Computed values

V3Ag4 in P6/mmm
functional: OFR2
E_form: 0.30 eV atom⁻¹

RbNaTe in P4/nmm
functional: GW (G₀W₀@r2SCAN)
computed energy gap: 3.62 eV

chalcopyrite CuInSe2 in I-42d, +1.6% [110] uniaxial strain
functional: DFT (PBEsol)
lowest q = 0 optical phonon frequency ν_opt (minus sign if imaginary): 56.45 cm-1
average κ_L at room temperature: 7.520 W m-1 K-1
κ_L perpendicular to c at room temperature: 7.512 W m-1 K-1
c-axis lattice thermal conductivity at room temperature: 7.535 W m-1 K-1
orientation-averaged phonon thermal conductivity at room temperature for isotopically pure material: 7.577 W m-1 K-1
measured: unstrained CuInSe2 (I-42d): thermal conductivity = 0.086 W/(cm K) (273 K), thermal conductivity = 3.7 W/(m K) (298 K); unstrained CuInSe2 (chalcopyrite, I-42d): thermal conductivity = 0.086 W/(cm K)

Cu3Ga2Al in P4/mmm
functional: SCAN
E_form: -0.09 eV atom⁻¹

MgHfZn2 in Fm-3m
functional: DFT (r2SCAN)
density of states N(E) averaged over approximately E_F ± 0.2 eV: 0.273 states/eV per atom
mean Fermi velocity ⟨v_F⟩: 6.401 10⁵ m/s
direction-averaged ω_p: 4.428 eV
ρ × λ (directional average): 18.79 10⁻¹⁶ Ω m²

Ag2TeI4 in I4/m
functional: AM05
lowest q = 0 optical phonon frequency ν_opt (minus sign if imaginary): 31.96 cm-1

Cd5S3Se2 in I-4m2, -2% [001] uniaxial strain
functional: DFT (PBEsol)
volume: 25.9 Å3/atom

Mg2Cd2ZnTe5 in R3m
functional: DFT (PBEsol)
directional harmonic mean hole mass ⟨1/m_h*⟩⁻¹: 0.244 m₀
polycrystalline shear modulus in the Voigt-Reuss-Hill approximation: 14.00 GPa
Young's modulus E in the Hill approximation: 37.66 GPa
elastic stiffness constant C11: 62.53 GPa
elastic stiffness constant C12: 30.72 GPa

wurtzite MnTe
functional: DFT (PBEsol)
remark: not the ground state
volume: 30.6 Å3/atom
measured: MnTe (P63/mmc): volume = 25.20 Å³/atom (diffraction)

BiSeBr in P63mc, +1.5% biaxial strain in the (0001) plane
functional: RS-DDH+SOC
computed energy gap: 1.17 eV
measured: unstrained BiSeBr (Pnma): optical gap = 1.54 eV (light polarised E perpendicular to c)

PbCdSnS3 in P3m1, -0.75% biaxial strain in the (0001) plane
functional: hybrid DFT (HSE06)
computed E_g (direct): 0.951 eV
strain energy per atom: 0.843 meV per atom
⟨σ_∥⟩ (tension positive): -0.760 GPa

CsZnP in P-6m2
functional: WC
computed E_g (direct): 0.715 eV

hexagonal Sc3In in P63/mmc
functional: DFT (PBEsol)
density of states N(E) averaged over approximately E_F ± 0.2 eV: 1.920 states/eV per atom

Mg2HgO3 in P4/nmm
functional: DFT (r2SCAN)
density of states N(E) averaged over approximately E_F ± 0.4 eV: 0.066 states/eV per atom

Bi-I, +1.5% [1-100] uniaxial strain
functional: BEEF-vdW
volume: 39.0 Å3/atom
measured: unstrained Bi (R-3m): volume = 35.38 Å³/atom (diffraction)

CMo2 in P-3m1
functional: DFT (PBEsol)
volume: 12.3 Å3/atom

GaAl3P2Bi2 in R3m, +1.5% biaxial strain in the (0001) plane
functional: DFT (PBEsol)
remark: without LO-TO splitting
highest-frequency Γ mode without LO–TO splitting: 413 cm-1

Zr2Se in P63/mmc
functional: GFN1-xTB (tight binding)
remark: doubtful: it relaxed to a cell whose proportions differ from the given one's by over 8%
density of states N(E) averaged over approximately E_F ± 0.2 eV: 3.938 states/eV per atom

Hf2MoAu in P4/mmm
functional: HSEsol
density of states N(E) averaged over approximately E_F ± 0.2 eV: 0.613 states/eV per atom
mean Fermi velocity ⟨v_F⟩: 4.672 10⁵ m/s

MgCdPb2P4 in I-4
functional: PET-OMat-S+D3(BJ) (machine-learned potential)
E_form: 0.05 eV atom⁻¹

NaLiCuPS4 in I-4
functional: DFT (PBEsol)
remark: without LO-TO splitting
highest-frequency Γ mode without LO–TO splitting: 516 cm-1

SrMgCd5 in I-4m2
functional: PET-MAD-S 1.6 (machine-learned potential)
remark: without LO-TO splitting
highest-frequency Γ mode without LO–TO splitting: 264 cm-1

Be2HgSSe2 in Cmc21
functional: PET-MAD-S 1.6 (machine-learned potential)
lowest q = 0 optical phonon frequency ν_opt (minus sign if imaginary): 40.90 cm-1

Al8As7N in F-43m
functional: PET-OMat-S (machine-learned potential)
energy relative to the composition-weighted average of AlAs and AlN in their F-43m forms: 142.3 meV per atom